Simulation summary

Q: What does r2SCAN give for MgPd (P4/mmm)?
A: The ρ_calc is 6.92 g/cc and the density of states at the Fermi level is 0.34 per eV per atom.

Task: estimate the r2SCAN result for ThMn12B6 (C2/m) (remark: the magnetic order is undecided).
Answer: magnetic moment 0.0 Bohr magnetons per atom

Q: What does r2SCAN give for alpha-osmium tetraphosphide?
A: The E_form is -0.4 eV atom⁻¹.

Task: estimate the HSEsol result for CuBeP (P4/nmm).
Answer: atomic volume 12 A^3/atom

Q: What does PBE give for Li5Pd (P63/mmc)?
A: The ρ_calc is 2.28 g/cc, the energy above the lowest-energy combination of other phases is 56 meV/atom, the cohesive energy of the solid is 2.11 eV atom⁻¹ and the density of states at the Fermi level is 0.33 per eV per atom.

Q: What does r²SCAN+rVV10 give for NbTe3Br6 (P-1)?
A: The magnetic moment is 0.0 Bohr magnetons per atom.

Task: estimate the r2SCAN result for Na2FeGaO4 (R-3m).
Answer: μ0H_K from r2SCAN -1.8 T, magnetic hardness parameter κ (r2SCAN) 0.00, theoretical (BH)_max (r²SCAN) 0 kJ/m³ and magnetisation μ_0M computed with the r²SCAN functional 0.70 T

Task: estimate the r²SCAN+rVV10 result for RbRh2As2 (I4/mmm).
Answer: theoretical bandgap energy 0.0 eV

Task: estimate the r2SCAN result for K2NaFeO2 (Ibam).
Answer: ρ_calc 2.92 g/cc, energy above the lowest-energy combination of other phases 182 meV/atom and cohesive energy of the solid 3.31 eV atom⁻¹

Q: What does r2SCAN give for YMnSi (P4/nmm)?
A: The ρ_calc is 4.93 g/cc, the cohesive energy of the solid is 4.68 eV atom⁻¹ and the density of states at the Fermi level is 0.38 per eV per atom.

Q: What does r2SCAN give for K3Mn2Sn2 (P6/mmm)?
A: The ρ_calc is 2.14 g/cc, the energy above the lowest-energy combination of other phases is 465 meV/atom, the cohesive energy of the solid is 1.97 eV atom⁻¹ and the density of states at the Fermi level is 0.28 per eV per atom.

Task: estimate the r²SCAN linear response result for alpha-manganese selenide (Fm-3m) (transition: Néel).
Answer: Curie-Weiss temperature from linear response -341 K, magnon bandwidth from linear-response theory 22 meV and spin-wave velocity v_sw from linear-response theory 11.9 km/s
In the lab, it shows a Curie-Weiss temperature of -361 K (α, magnetic susceptibility).

Task: estimate the r2SCAN result for Li2WO4-IV (C2/c).
Answer: atomic volume 10 A^3/atom
In the lab, it shows a volume of 10.36 Å³/atom (diffraction).

Q: What does r2SCAN give for K2Be2MnTe4 (I222)?
A: The maximum local magnetic moment is 4.23 μ_B, the saturation magnetisation μ_0M_s is 0.00 T and the E(lowest non-FM order) − E(FM) is -217 meV per magnetic atom.

Task: estimate the r2SCAN result for YbYH3 (Fd-3m).
Answer: theoretical bandgap energy 0.0 eV

Task: estimate the HSE06 result for Sr3PBr3 (Pm-3m).
Answer: theoretical direct band gap 2.28 eV

Task: estimate the r²SCAN+rVV10 result for UPtSn (F-43m).
Answer: E_form -0.7 eV atom⁻¹

Task: estimate the r²SCAN linear response, mean field result for Rb2MnTiCl6 (C2/m) (transition: Néel).
Answer: Néel temperature in the mean-field approximation (linear response) 426 K

Task: estimate the r²SCAN+rVV10 result for Au2BrCl (I41md).
Answer: ρ_calc 8.19 g/cc, energy above the lowest-energy combination of other phases 20 meV/atom and cohesive energy of the solid 2.80 eV atom⁻¹

Q: What does HSE06 give for TlSnF3 (R3m)?
A: The theoretical direct band gap is 3.43 eV.

Q: What does r²SCAN+U give for CoBO3 (R-3c)?
A: The bulk modulus B is 241 GPa.

Task: estimate the r2SCAN result for NbB3 (P63/mmc).
Answer: E_form -0.4 eV atom⁻¹

Q: What does PBE give for Tm2Pt2In (P4/mbm) (remark: 4f moments left out)?
A: The magnetic moment is 0.0 Bohr magnetons per atom.

Q: What does HSE06+D3 give for LaBiOS2 (P4/nmm)?
A: The atomic volume is 22 A^3/atom.

Q: What does r²SCAN+D4 give for paraelectric antimony sulfoiodide (Pnma)?
A: The E_form is -0.4 eV atom⁻¹.
In the lab, SbSI (phase not stated) shows a formation enthalpy of -25.4 kcal/mol, or -0.367 eV/atom (vapour pressure measurement).

Task: estimate the HSE06 result for Na5ReO6 (C2/m).
Answer: theoretical bandgap energy 3.7 eV

Task: estimate the r²SCAN+rVV10 result for Ba2Lu6S11 (C2/m).
Answer: atomic volume 24 A^3/atom

Task: estimate the PBEsol result for Pd2PbSn3 (R3m).
Answer: magnetic moment 0.0 Bohr magnetons per atom

Q: What does r2SCAN give for Rb2Ca2O3(O2)5 (Pm)?
A: The E_form is -1.1 eV atom⁻¹.

Task: estimate the r2SCAN result for CoFe2Se4 (Pban).
Answer: atomic volume 24 A^3/atom

Task: estimate the GW (G₀W₀@r²SCAN) result for orthorhombic magnesium silicon nitride (Pna21) (start: r²SCAN).
Answer: theoretical bandgap energy 6.3 eV
When it is measured, the band gap is 5.6 eV (X-ray emission and absorption).

Task: estimate the r2SCAN result for Ca4Mn2As2Te3 (P-3m1).
Answer: E_form -1.4 eV atom⁻¹